First-principles data

Sr2SnI6 (C2/m, no. 12), under biaxial strain of -1.5% in the (001) plane by LDA (remark: without LO-TO splitting) => highest phonon wavenumber at q = 0 (without LO–TO splitting) 156 cm^-1
Ruddlesden-Popper Ba2ZrO4 (I4/mmm) by HSE06 (remark: without LO-TO splitting) => highest phonon wavenumber at q = 0 (without LO–TO splitting) 542 cm^-1
Ga3Al3TeSe2S3 (P31m, no. 157), under biaxial strain of -1% in the (0001) plane by PET-OMat-S+D3(BJ) (machine-learned potential) (remark: without LO-TO splitting) => highest phonon wavenumber at q = 0 (without LO–TO splitting) 427 cm^-1
Ba2Sb2O5 (P2_1/c, no. 14) by r²SCAN => lowest zone-centre optic mode frequency (negative when imaginary) 36.84 cm^-1
CaZrGeO5 (C2/c, no. 15), (001)-plane biaxial strain: +1.6%, cell clamped out of plane by r²SCAN => calculated Eg (direct) 4.400 eV
W2S3Te (Pm) by HSE06+D3(BJ) => bulk modulus K 72 GPa
Ti3GaC (Cmcm) by HSE06 => Debye temperature derived from elastic moduli 655.7 K
Rb2LuScS4 (P-3m1, no. 164) by PBEsol => calculated Eg (direct) 2.423 eV
Rb2LuGaBrCl5 (P1, no. 1) by r²SCAN => calculated band gap 4.02 eV
ordered Hf0.5Ti0.5Al (P4/mmm, no. 123) by r²SCAN => bulk resistivity at room temperature 18.3 μΩ-cm
Sn2CGe (P-4m2, no. 115) by r²SCAN (remark: without LO-TO splitting) => highest phonon wavenumber at q = 0 (without LO–TO splitting) 506 cm^-1
LaTeF (P-6m2, no. 187) by r²SCAN => enthalpy of formation -3.09 eV atom⁻¹
BaTiP2S8 (P-3) by DD-RSH-CAM => calculated Eg (direct) 1.893 eV
Ga2SSe2 (Imm2, no. 44) by r²SCAN => hole conductivity effective mass (directional harmonic mean) 1.119 m_e
Ba2LuAsO6 (Fm-3m) by HSE06 => calculated band gap 4.95 eV
Cs5HBrF3 (Cm, no. 8) by PBEsol => transverse sound velocity vt of the polycrystalline aggregate 1.261 km s⁻¹, Debye temperature derived from elastic moduli 132.8 K, hole conductivity effective mass (directional harmonic mean) 1.150 m_e
TiCrNiAl (F-43m, no. 216), +2.4% strain applied along the [001] axis by HSE06 => atomic volume 14.1 A^3/atom
BaVZnF6 (P312, no. 149) by r2SCAN+D3(BJ) => CBM effective mass 0.56 m_e
wurtzite beryllium monosulfide (P6_3mc, no. 186), pressurized to 4.5 GPa by PET-OMat-S (machine-learned potential) => lowest zone-centre optic mode frequency (negative when imaginary) 154.6 cm^-1, directionally averaged lattice thermal conductivity κL at 300 K 176.4 W/(m·K), in-plane (⊥ c) lattice thermal conductivity at 300 K 183.6 W/(m·K), lattice thermal conductivity κL along c at 300 K 162.1 W/(m·K), average κL at 300 K (isotopically pure) 192.9 W/(m·K)
TiTaWAl (P4mm) by PET-OMAD-S (machine-learned potential) => atomic volume 16.2 A^3/atom
SnBiO2Cl (I4mm, no. 107) by rev-vdW-DF2 => Voigt–Reuss–Hill shear modulus 26.91 GPa, Young's modulus E in the Hill approximation 67.74 GPa, elastic stiffness constant C11 113.0 GPa, elastic stiffness constant C12 72.55 GPa, elastic stiffness constant C13 26.10 GPa
ordered Sn0.25Si0.25Ge0.5 (P3m1, no. 156), +4.5% [1-100] uniaxial strain, lateral dimensions fixed by PBEsol (remark: doubtful: differences from other cells or methods may come from unequal k-meshes, smearings or other settings; without LO-TO splitting) => highest phonon wavenumber at q = 0 (without LO–TO splitting) 364 cm^-1
Y3Ru2In (P4/mmm, no. 123), under biaxial strain of -2% in the (110) plane by SevenNet-l3i5 (machine-learned potential) (remark: without LO-TO splitting) => highest phonon wavenumber at q = 0 (without LO–TO splitting) 187 cm^-1
In4PN2Sb (Pm, no. 6) by r²SCAN => lowest zone-centre optic mode frequency (negative when imaginary) 46.20 cm^-1
ScVB4 (P6/mmm, no. 191) by LAK => electronic DOS in a window of about ±0.2 eV centered on the Fermi energy 0.202 states/eV per atom
NaAgS (Cmme, no. 67) by PBEsol => CBM effective mass 0.37 m_e
AgCuHgSiTe4 (I-4, no. 82) by HSE06 => enthalpy of formation -0.22 eV atom⁻¹
MgPb3SnS5 (R3m, no. 160) by LDA => enthalpy of formation -0.74 eV atom⁻¹
BNT (Imm2, no. 44), at the lattice parameters of NaBiHf2O6 by r²SCAN => lowest zone-centre optic mode frequency (negative when imaginary) -36.09 cm^-1, mean high-frequency relative permittivity 5.246, n_avg (long-wavelength limit, mean over directions) 2.290 [experiment: Na0.5Bi0.5TiO3 (alloy, R3c): refractive index 2.346 (film, at 2066 nm, ellipsometry)]
Ba2Mg3Al (R-3m, no. 166) by HSE06 (remark: without LO-TO splitting) => highest phonon wavenumber at q = 0 (without LO–TO splitting) 218 cm^-1
SrTeF6 (C2/m, no. 12) by SG4 => mean high-frequency relative permittivity 2.121, n_avg (long-wavelength limit, mean over directions) 1.456
NaRhCl6 (R-3) by r²SCAN => enthalpy of formation -0.85 eV atom⁻¹